Calculated properties

r²SCAN+rVV10 predicts that Cd2SeTe [P3m1] has a calculated minimum direct energy gap of 0.557 eV. WC gives Mo2Si [I4/mmm] a density of states within about 0.2 eV of the Fermi energy of 0.628 states/eV per atom and a mean Fermi velocity ⟨vF⟩ of 4.247 10⁵ m/s. GFN1-xTB (tight binding) gives In2Ga2AlAs5 [Imm2] a lowest zone-centre optic mode frequency (negative when imaginary) of 19.72 cm⁻¹. PET-OMat-S (machine-learned potential) gives Sb3Ga2PAs4 [Imm2] a lowest zone-centre optic mode frequency (negative when imaginary) of -39.91 cm⁻¹. r2SCAN gives Lu2NBi [P4/nmm] a formation enthalpy of -1.4 eV atom⁻¹. PBEsol gives Cu3Au-type PtNi3 a density of states within about 0.2 eV of the Fermi energy of 1.631 states/eV per atom, a mean Fermi velocity ⟨vF⟩ of 2.540 10⁵ m/s, a spin polarization near the Fermi level of -61.28 % and a max. atomic spin moment ms of 0.680 μ_B. HSE06 gives Cs2TlIrCl6 [Fm-3m] a formation enthalpy of -1.4 eV atom⁻¹. PET-OMat-S (machine-learned potential) gives Zn2AlBiO6 [R3] (-1% biaxial strain in the (11-20) plane) an elastic strain energy of 1.674 meV/atom and a direction-averaged in-plane stress σip (positive for tension) of -2.408 GPa. PBEsol gives aluminum(III) oxide (Al2O3) [R3m] (+1.5% biaxial strain in the (0001) plane) (remark: without LO-TO splitting) a highest optical phonon frequency at Γ of 787 cm⁻¹. Experiment gives unstrained Al2O3 (corundum, R-3c) a highest zone-centre phonon of 751 cm⁻¹ (ceramic, Raman backscattering). WC predicts that NaLi2Sb [Amm2] (remark: doubtful) has a hole eff. mass (directional harmonic avg.) of 0.462 mₑ. r2SCAN predicts that AlBN2 [P-4m2] (at 5 GPa) has a change in cell volume of -1.742 %. MEAM (force field) predicts that PdCu4 [I4/m] (+2.25% uniaxial strain along [001], other dimensions held) (remark: without LO-TO splitting) has a highest optical phonon frequency at Γ of 198 cm⁻¹. r²SCAN+D3(BJ) gives MgScGa6 [P4/mmm] a V/N of 17 Å³/atom. DD-r²SCANH gives SrCaZnAs2 [Cmc2_1] (-0.8% biaxial strain in the (100) plane) a calculated minimum direct energy gap of 1.648 eV. r²SCAN+D4 predicts that Cs3SbS3 [R3m] has a static k value of 8. PBEsol predicts that magnesium carbodiimide (MgCN2) [Pnma] has a calculated E_gap of 4.3 eV. PBEsol gives In3GaNAs3 [P3m1] a stiffness matrix element C33 of 135.7 GPa, a stiffness matrix element C44 of 24.50 GPa, an isotropic Poisson ratio (VRH) of 0.319, an empirically estimated Vickers hardness of 4.164 GPa, a speed of sound (longitudinal, polycrystalline) of 4.226 km s⁻¹ and a vt (polycrystal) of 2.179 km s⁻¹. PBEsol gives Nb6WPt [I4/mmm] a lowest zone-centre optic mode frequency (negative when imaginary) of 105.0 cm⁻¹. PBEsol gives KRb4CuO2Se [P4/mmm] a calculated E_gap of 0.8 eV. N12-SX predicts that GaAl6Sb4As3 [R3m] has a calculated E_gap of 1.1 eV. LDA gives KBaSF [P4/nmm] a V/N of 24 Å³/atom. r²SCAN+D3(BJ) gives copper(I) tetracyanoborate (CuBC4N4) [P-43m] (+2.4% biaxial strain in the (111) plane, other dimensions held) a static k value of 3. revM11 gives Na2SrSnBr6 [R3] (on the lattice of Na2CaSnBr6) a calculated E_gap of 8.6 eV. r2SCAN predicts that Ti2Ru3Al [Cmmm] has a room-temperature resistivity of 13 uOhm cm.